LaAuSe₂ (No. 58) | DFT (r2SCAN) | volume: 28.7 Å^3/atom
Sc₄ZrTi₃In₄ (No. 12) | DFT (PBEsol) | volume: 20.6 Å^3/atom
CdZn₄STe₄ (No. 82) | LDA+U | volume: 25.8 Å^3/atom
HfPd₃ (No. 221) | HISS | volume: 15.7 Å^3/atom; vs experimental value: HfPd3 (P63/mmc): volume = 15.57 Å³/atom (diffraction)
MgSn₂S₃ (No. 164) | TM | volume: 21.9 Å^3/atom
FeNi3Al4 (P4/mmm), +1.2% biaxial strain in the (100) plane | DFT (PBEsol) | volume: 11.8 Å^3/atom
LaHfNi2 (Amm2) | DFT (PBEsol) | volume: 18.4 Å^3/atom
TiW₂C₂ (No. 71) | DFT (r2SCAN) | volume: 11.7 Å^3/atom
L12 TaRh₃ | r2SCAN+rVV10 | volume: 14.4 Å^3/atom; vs experimental value: volume = 14.38 Å³/atom (diffraction)
MgAg2SnSSe3 (Cm) | BLYP | volume: 28.9 Å^3/atom
Ta2WRu2 (I4mm) | r2SCAN+SOC | volume: 15.9 Å^3/atom
TaIr5 (Cmmm) | SevenNet-0 (machine-learned potential) | volume: 15.0 Å^3/atom
RuRh₂Pt (No. 119), +1% [001] uniaxial strain | r2SCAN+rVV10 | volume: 14.0 Å^3/atom
Ga₃Al₂As₄Sb (No. 160) | DFT (r2SCAN) | volume: 24.0 Å^3/atom
Sb₂Se₅ (No. 43) | BLYP (remark: doubtful: it relaxed to a cell whose proportions differ from the given one's by over 8%) | volume: 43.7 Å^3/atom
Mg3ZnO4 (R-3m) | PBEsol+D3(BJ)+U | volume: 8.9 Å^3/atom